First-principles data

[DFT-r2SCAN] V2Ni5Ru [Pbam]: average Bader volume of V = 9.1 Å3, average Bader volume of Ni = 11.4 Å3, average Bader volume of Ru = 15.1 Å3
[r²SCAN+rVV10] C11H14ClNO2 [P21]: shear elastic modulus = 6.7 GPa, tensile modulus = 16.9 GPa, Poisson's ratio ν = 0.27, crystal density = 1.42 g cm⁻³, bulk modulus (K) = 11.9 GPa, universal anisotropy index A^U = 0.60
[DFT-HSE06] Zn2V3O8 [P63mc]: calculated min. direct gap = 2.41 eV
[DFT-HSE06] LiGeF5 [C2/c]: calculated energy gap = 8.1 eV
[r²SCAN+rVV10] Cs2HgSb4S8 [P-1], 121Sb Mössbauer spectrum: site-averaged isomer shift δIS (rel. to InSb) = -3.83 mm/s
[r²SCAN+rVV10] parapierrotite (TlSb5S8): atomic volume = 26 Å^3/atom [observed: volume 25.42 Å³/atom (diffraction)]
[DFT-r2SCAN] HfTiO4 [P2_12_12]: size of the Ti NMR quadrupolar coupling CQ = 25.1 MHz, position of the highest-frequency peak in the titanium NQR spectrum = 5.39 MHz
[DFT-r2SCAN] Zn2In2Ga3 [C2/m]: per-atom electron population of the occupied Ga(4s) states = 1.3, mean energy of the filled gallium 4s states measured from the Fermi level = -5.55 eV, per-atom electron population of the occupied Ga(4p) states = 2.1, mean energy of the filled gallium 4p states measured from the Fermi level = -4.03 eV
[DFT-r2SCAN] Rb3In3RuO8 [R-3m]: heat of formation = -1.6 eV atom⁻¹
[DFT-r2SCAN] La2Rh3PdGa4 [P-4m2]: La 5d PDOS at EF (states/eV/La atom) = 0.70, La 4f PDOS at EF (states/eV/La atom) = 0.093, Rh 4d PDOS at EF (states/eV/Rh atom) = 0.44, Pd 4d PDOS at EF (states/eV/Pd atom) = 0.15, Ga 4s PDOS at EF (states/eV/Ga atom) = 0.051, Ga 4p PDOS at EF (states/eV/Ga atom) = 0.47
[DFT-r2SCAN] HfTa2Mn3 [P4/mmm]: elastic tensor component C11 = 427 GPa, elastic tensor component C12 = 116 GPa, elastic tensor component C13 = 115 GPa, elastic tensor component C33 = 420 GPa, elastic tensor component C44 = 77.7 GPa, elastic tensor component C66 = 80.4 GPa
[DFT-r2SCAN] Fe4RhAu [F-43m]: μ_Fe = 2.88 μB, μ_Rh = 0.80 μB, μ_Au = 0.11 μB
[DFT-r2SCAN] Ca2SnMoO6 [P2_1/c]: formation energy relative to the convex hull = 87 meV per atom, energy of cohesion = 5.53 eV atom⁻¹, crystal density = 5.32 g cm⁻³, spin-orbit-corrected formation energy per atom = -2.519 eV atom⁻¹
[DFT-r2SCAN] Li13Si4 [Pbam]: elastic tensor component C11 = 78.5 GPa, elastic tensor component C12 = 18.6 GPa, elastic tensor component C13 = 7.3 GPa, elastic tensor component C22 = 67.2 GPa, elastic tensor component C23 = 5.9 GPa, elastic tensor component C33 = 86.9 GPa
[DFT-r2SCAN] CaNiAlSi2 [I-4m2]: volume-normalised absorption cross-section of a small spherical particle in water over 400–700 nm = 13 μm²/μm³, volume-normalised absorption cross-section of a small spherical particle in water over 700–1350 nm = 7.0 μm²/μm³
[r²SCAN+rVV10] Bi2InS4Cl [C2/m]: average Bader volume of Bi = 21.4 Å3, average Bader volume of In = 15.1 Å3, average Bader volume of S = 25.2 Å3, average Bader volume of Cl = 27.1 Å3